- PtCs2TeO6 in P-3m1, trigonal: DFT-PBEsol elastic constant C44 2.26 GPa, ν_VRH 0.330
- Al2Ir3Mn in P4/mmm, tetragonal: MACE-MPA-0 (machine-learned potential) (remark: not the ground state) elastic constant C44 140.4 GPa, ν_VRH 0.314, longitudinal wave velocity of the polycrystalline aggregate 5.406 km s⁻¹, transverse sound velocity vt of the polycrystalline aggregate 2.817 km s⁻¹, Debye temperature from elastic wave velocities 391.5 K
- UTlF6 in R-3, rhombohedral: DFT-PBEsol elastic constant C44 4.47 GPa, largest single-site spin moment (m_max) 1.067 Bohr magnetons, ν_VRH 0.292, longitudinal wave velocity of the polycrystalline aggregate 1.989 km s⁻¹, transverse sound velocity vt of the polycrystalline aggregate 1.077 km s⁻¹, Debye temperature from elastic wave velocities 138.5 K
- In6NP4As in P3m1, trigonal: BEEF-vdW elastic constant C44 25.29 GPa, ν_VRH 0.295, empirical Vickers hardness estimate 4.171 GPa, longitudinal wave velocity of the polycrystalline aggregate 4.407 km s⁻¹, transverse sound velocity vt of the polycrystalline aggregate 2.377 km s⁻¹, Debye temperature from elastic wave velocities 268.3 K
- BiNa2Cs in Fm-3m, cubic: DFT (r2SCAN) elastic constant C44 6.03 GPa, ν_VRH 0.284, longitudinal wave velocity of the polycrystalline aggregate 2.470 km s⁻¹, transverse sound velocity vt of the polycrystalline aggregate 1.356 km s⁻¹, Debye temperature from elastic wave velocities 138.2 K
- AlCr2MoC2 in P63/mmc, hexagonal: PET-OMat-S (machine-learned potential) elastic constant C44 92.08 GPa, ν_VRH 0.265, longitudinal wave velocity of the polycrystalline aggregate 7.053 km s⁻¹, transverse sound velocity vt of the polycrystalline aggregate 3.987 km s⁻¹, Debye temperature from elastic wave velocities 590.5 K
- Pb2HgBa4 in R-3m, rhombohedral: DFT-PBEsol elastic constant C44 13.31 GPa, ν_VRH 0.257, longitudinal wave velocity of the polycrystalline aggregate 2.491 km s⁻¹, transverse sound velocity vt of the polycrystalline aggregate 1.425 km s⁻¹, Debye temperature from elastic wave velocities 136.2 K
- RuAg2Co2 in I4mm, tetragonal: PET-OMat-S (machine-learned potential) elastic constant C44 61.27 GPa, ν_VRH 0.332, longitudinal wave velocity of the polycrystalline aggregate 4.565 km s⁻¹, transverse sound velocity vt of the polycrystalline aggregate 2.288 km s⁻¹, Debye temperature from elastic wave velocities 315.5 K
- NiK2Cl5 in I4mm, tetragonal: DFT (r2SCAN) elastic constant C44 5.21 GPa, largest single-site spin moment (m_max) 0.856 Bohr magnetons, ν_VRH 0.335, longitudinal wave velocity of the polycrystalline aggregate 3.204 km s⁻¹, transverse sound velocity vt of the polycrystalline aggregate 1.596 km s⁻¹, Debye temperature from elastic wave velocities 176.9 K
- LaNiCu2 in R3m: PET-OMat-S (machine-learned potential) elastic constant C44 16.61 GPa, ν_VRH 0.353, longitudinal wave velocity of the polycrystalline aggregate 3.892 km s⁻¹, transverse sound velocity vt of the polycrystalline aggregate 1.857 km s⁻¹, Debye temperature from elastic wave velocities 236.6 K
- Sn2GaNiO6 in R3, rhombohedral: CHGNet 0.3.0 (machine-learned potential) elastic constant C44 39.49 GPa, ν_VRH 0.351, longitudinal wave velocity of the polycrystalline aggregate 4.970 km s⁻¹, transverse sound velocity vt of the polycrystalline aggregate 2.383 km s⁻¹, Debye temperature from elastic wave velocities 351.4 K
- Ga3Nb5C in P63/mcm, hexagonal: SevenNet-0 (machine-learned potential) elastic constant C44 54.03 GPa, ν_VRH 0.354, longitudinal wave velocity of the polycrystalline aggregate 5.725 km s⁻¹, transverse sound velocity vt of the polycrystalline aggregate 2.723 km s⁻¹, Debye temperature from elastic wave velocities 363.6 K
- RuMn7 in I4/mmm, tetragonal: MACE-MPA-0 (machine-learned potential) (remark: not the ground state) elastic constant C44 115.6 GPa, ν_VRH 0.282, longitudinal wave velocity of the polycrystalline aggregate 5.221 km s⁻¹, transverse sound velocity vt of the polycrystalline aggregate 2.876 km s⁻¹, Debye temperature from elastic wave velocities 420.8 K
- Rh2In2Sn in P-3m1: PET-OMAD-S (machine-learned potential) elastic constant C44 48.41 GPa, ν_VRH 0.326, longitudinal wave velocity of the polycrystalline aggregate 4.408 km s⁻¹, transverse sound velocity vt of the polycrystalline aggregate 2.238 km s⁻¹, Debye temperature from elastic wave velocities 280.4 K
- InIrZrMg in F-43m, cubic: DFT (r2SCAN) elastic constant C44 95.93 GPa, ν_VRH 0.328, longitudinal wave velocity of the polycrystalline aggregate 4.662 km s⁻¹, transverse sound velocity vt of the polycrystalline aggregate 2.358 km s⁻¹, Debye temperature from elastic wave velocities 300.6 K
- Co4MoNb5 in P4/mmm, tetragonal: SevenNet-l3i5 (machine-learned potential) elastic constant C44 28.69 GPa, ν_VRH 0.434, longitudinal wave velocity of the polycrystalline aggregate 5.160 km s⁻¹, transverse sound velocity vt of the polycrystalline aggregate 1.764 km s⁻¹, Debye temperature from elastic wave velocities 241.4 K
- MgLi3 in Fm-3m, cubic: WC elastic constant C44 18.11 GPa, ν_VRH 0.334
- SnZn2Co3 in P-3m1, trigonal: PET-OMat-S (machine-learned potential) elastic constant C44 58.25 GPa, ν_VRH 0.309, longitudinal wave velocity of the polycrystalline aggregate 5.197 km s⁻¹, transverse sound velocity vt of the polycrystalline aggregate 2.733 km s⁻¹, Debye temperature from elastic wave velocities 387.2 K
- IrMn4Ta5 in P4/mmm, tetragonal: DFT-PBEsol elastic constant C44 87.32 GPa, ν_VRH 0.331, longitudinal wave velocity of the polycrystalline aggregate 5.100 km s⁻¹, transverse sound velocity vt of the polycrystalline aggregate 2.564 km s⁻¹, Debye temperature from elastic wave velocities 353.1 K
- MgYRh2Sn2 in P-3m1: MACE-MPA-0 (machine-learned potential) elastic constant C44 43.06 GPa, ν_VRH 0.322, longitudinal wave velocity of the polycrystalline aggregate 4.342 km s⁻¹, transverse sound velocity vt of the polycrystalline aggregate 2.224 km s⁻¹, Debye temperature from elastic wave velocities 271.6 K
- Al4CuPt2 in I4/mmm, tetragonal: EAM (force field) elastic constant C44 48.90 GPa, ν_VRH 0.335, longitudinal wave velocity of the polycrystalline aggregate 4.234 km s⁻¹, transverse sound velocity vt of the polycrystalline aggregate 2.111 km s⁻¹, Debye temperature from elastic wave velocities 286.7 K
- CrV4 in R-3m, rhombohedral: MACE-MPA-0 (machine-learned potential) elastic constant C44 79.59 GPa, ν_VRH 0.389, longitudinal wave velocity of the polycrystalline aggregate 6.622 km s⁻¹, transverse sound velocity vt of the polycrystalline aggregate 2.819 km s⁻¹, Debye temperature from elastic wave velocities 404.6 K
- BiY2FeO6 in R3: MACE-MPA-0 (machine-learned potential) (remark: not the ground state) elastic constant C44 48.52 GPa, ν_VRH 0.350, longitudinal wave velocity of the polycrystalline aggregate 5.596 km s⁻¹, transverse sound velocity vt of the polycrystalline aggregate 2.687 km s⁻¹, Debye temperature from elastic wave velocities 370.0 K
- Ti4C2AsSe in P-6m2: PET-MAD-S 1.6 (machine-learned potential) elastic constant C44 147.1 GPa, ν_VRH 0.177, longitudinal wave velocity of the polycrystalline aggregate 7.348 km s⁻¹, transverse sound velocity vt of the polycrystalline aggregate 4.603 km s⁻¹, Debye temperature from elastic wave velocities 635.9 K
- NiFe2Mn in P4/mmm, tetragonal: MACE-MPA-0 (machine-learned potential) elastic constant C44 129.2 GPa, ν_VRH 0.249, longitudinal wave velocity of the polycrystalline aggregate 5.752 km s⁻¹, transverse sound velocity vt of the polycrystalline aggregate 3.324 km s⁻¹, Debye temperature from elastic wave velocities 490.6 K
- Nb2Fe3 in I4/mmm: PET-OMat-S (machine-learned potential) elastic constant C44 56.11 GPa, ν_VRH 0.360, longitudinal wave velocity of the polycrystalline aggregate 5.346 km s⁻¹, transverse sound velocity vt of the polycrystalline aggregate 2.497 km s⁻¹, Debye temperature from elastic wave velocities 347.1 K
- AgSc5S8 in F-43m, cubic: DFT-PBEsol elastic constant C44 26.85 GPa, ν_VRH 0.380, longitudinal wave velocity of the polycrystalline aggregate 5.687 km s⁻¹, transverse sound velocity vt of the polycrystalline aggregate 2.502 km s⁻¹, Debye temperature from elastic wave velocities 302.9 K
- Ni5Pt3 in I-4m2, tetragonal: MACE-MPA-0 (machine-learned potential) elastic constant C44 110.3 GPa, ν_VRH 0.329, longitudinal wave velocity of the polycrystalline aggregate 4.829 km s⁻¹, transverse sound velocity vt of the polycrystalline aggregate 2.440 km s⁻¹, Debye temperature from elastic wave velocities 347.6 K
- CuCo4 in R-3m, rhombohedral: EAM (force field) elastic constant C44 51.61 GPa, ν_VRH 0.332, longitudinal wave velocity of the polycrystalline aggregate 5.240 km s⁻¹, transverse sound velocity vt of the polycrystalline aggregate 2.628 km s⁻¹, Debye temperature from elastic wave velocities 391.3 K
- BiIn2Se in R-3m, rhombohedral, same cell size and shape as In2BiTe: MACE-MPA-0 (machine-learned potential) elastic constant C44 13.28 GPa, ν_VRH 0.358, longitudinal wave velocity of the polycrystalline aggregate 2.320 km s⁻¹, transverse sound velocity vt of the polycrystalline aggregate 1.091 km s⁻¹, Debye temperature from elastic wave velocities 116.4 K
- BiAgCa in P4/nmm, tetragonal: PET-OMat-S (machine-learned potential) elastic constant C44 11.46 GPa, ν_VRH 0.325, longitudinal wave velocity of the polycrystalline aggregate 2.878 km s⁻¹, transverse sound velocity vt of the polycrystalline aggregate 1.464 km s⁻¹, Debye temperature from elastic wave velocities 161.5 K; vs expt.: BiAgCa (P63mc): Debye temperature 185 K (single crystal, calorimetric, low-temperature Cp/T fit with T^3 and T^5 terms)
- Mg3BeS2Se2 in R3m, rhombohedral: PET-OMAD-S (machine-learned potential) elastic constant C44 12.27 GPa, ν_VRH 0.362, longitudinal wave velocity of the polycrystalline aggregate 5.219 km s⁻¹, transverse sound velocity vt of the polycrystalline aggregate 2.429 km s⁻¹, Debye temperature from elastic wave velocities 290.7 K